First-principles data

We ran DFT-LDA on CdGaSbSe (space group R3m) (remark: doubtful: it includes the strain energy of another functional's geometry) and found that its E_form is -0.32 eV atom⁻¹.

When PtS (space group P42/mmc) (ε_[100] = -1.5%, uniaxial) is calculated with r²SCAN, the frequency of the lowest Γ-point optical mode (negative values denote imaginary frequencies) is 108.5 cm⁻¹.

When CdLa2 (space group Cmcm) is calculated with GGA-PBEsol, the density is 7.017 g/cc, the nearest-neighbor distance averaged over all atoms is 3.305 Å, the cell length a is 3.807 Å, the b lattice parameter is 17.26 Å, the unit-cell edge length c is 5.620 Å and the average distance from the Cd site to its 12 nearest neighbors is 3.497 Å.

We ran GGA-PBEsol on Pb3GeO6 (space group R-3) (remark: doubtful) and found that its static ε_r is 53.1.

We ran SCAN on CsY2TlTe4 (space group P-6m2) and found that its cell volume per atom is 37.1 A^3/atom.

We ran r²SCAN+D3(BJ) on BiGa3S2Te4 (space group R3m) and found that its DOS within ~0.2 eV of E_F is 0.262 states/eV per atom.

When ordered HgSe0.25Te0.75 (space group P3m1) is calculated with HSE, the E_form is -0.27 eV atom⁻¹.

When Sr3SeTe2 (space group Immm) is calculated with r²SCAN, the cell volume per atom is 35.4 A^3/atom.

When Cd2SiGePAs3 (space group P1) is calculated with GGA-PBEsol, the cell volume per atom is 23.6 A^3/atom.

When ordered In0.6Al0.4As (space group R3m) (ε_[0001] = +1.5%, uniaxial) is calculated with HSE, the cell volume per atom is 26.4 A^3/atom.

When AuRhSe2 (space group R-3m) is calculated with PET-OMat-S (machine-learned potential), the cell volume per atom is 22.7 A^3/atom.

When BeZn3S4 (space group R3m) (under uniaxial strain of +2.4% in the [1-100] direction, other dimensions fixed) is calculated with r²SCAN, the frequency of the lowest Γ-point optical mode (negative values denote imaginary frequencies) is 61.29 cm⁻¹, the mean electronic dielectric constant ε_∞ is 5.286 and the mean long-wavelength refractive index is 2.299.

We ran r²SCAN+D4 on Ba2In2O5 (space group I-42m) and found that its frequency of the lowest Γ-point optical mode (negative values denote imaginary frequencies) is 97.54 cm⁻¹, its mean electronic dielectric constant ε_∞ is 4.140, its mean long-wavelength refractive index is 2.035 and its extraordinary minus ordinary refractive index is -0.032.

We ran HSE on Ba2Rh (space group P-3m1) and found that its Θ_D (elastic) is 88.15 K.

We ran r²SCAN on Ta3Nb4 (space group I4/mmm) (-1.5% biaxial strain in the (110) plane) and found that its DOS within ~0.2 eV of E_F is 1.406 states/eV per atom, its elastic strain energy is 6.533 meV/atom and its half-trace of the in-plane stress tensor (compression negative) is -3.697 GPa.

When Au2In2PbSb (space group R3m) is calculated with SevenNet-l3i5 (machine-learned potential) (remark: without LO-TO splitting), the maximum zone-center phonon frequency (no LO-TO splitting) is 113 cm⁻¹.

When PbTi2SnO6 (space group Amm2) is calculated with LAK (remark: doubtful: it includes the strain energy of another functional's geometry), the E_form is -2.62 eV atom⁻¹.

When MnNiO2 (space group Cmmm) (12 GPa) is calculated with MN15-L (remark: doubtful), the DOS within ~0.2 eV of E_F is 0.399 states/eV per atom, the DOS spin polarization near E_F is -36.80 % and the highest spin magnetic moment among all atomic sites is 4.485 Bohr magnetons.

We ran SOGGA on Mo3Ru4Al (space group Cmmm) and found that its E_form is -0.16 eV atom⁻¹.

When SnS2 (space group P42/nmc) is calculated with DD-PBE0, the theoretical lowest direct bandgap is 2.115 eV. As measured, SnS2 (P-3m1) has a smallest direct gap of 2.88 eV (optical measurement).

We ran GGA-PBEsol on Co2FeGa (space group P4/mmm) and found that its B_0 is 209 GPa.

We ran GGA-PBEsol on Be3Hg2ZnTe6 (space group P3m1) and found that its single-crystal elastic constant C13 is 29.72 GPa, its single-crystal elastic constant C33 is 116.1 GPa, its single-crystal elastic constant C44 is 17.80 GPa, its polycrystalline Poisson's ratio ν (Hill average) is 0.303, its polycrystalline longitudinal sound velocity is 3.508 km s⁻¹ and its aggregate shear-wave velocity V_S is 1.866 km s⁻¹.

We ran MS-PBEl on Nb4W3Mo2 (space group P-3m1) and found that its DOS within ~0.2 eV of E_F is 0.513 states/eV per atom.

We ran GGA-PBEsol on Pt5SiAs (space group P4/mmm) (keeping the Ni5SiAs lattice) and found that its nearest-neighbor distance averaged over all atoms is 2.337 Å and its mean radius of the first coordination shell around the platinum site is 2.473 Å.